DFT results

(010) ordered Ge0.5Si0.5O2 surface in Cc, 8.9 Å thin film by DFT-PBE => calculated minimum vertical band gap 1.384 eV
BN in P-6m2, neutral Li interstitial, 48-atom cell by r²SCAN0 (remark: doubtful) => calculated widest DOS gap near the Fermi level EF 4.604 eV, net μ_spin per cell 1 μB, largest on-site spin moment 0.303 μB [observed: undoped BN (P-6m2): optical gap 6.04 eV (deep-UV cryogenic micro-photoluminescence of the exciton)]
ordered GeS0.5Se0.5, nanosheet by HSEsol => conduction band minimum below the vacuum level 3.1 eV
Ca2TiMn2O8 in C2/m by DFT-r2SCAN (remark: doubtful) => conduction-band effective mass 2.13 mₑ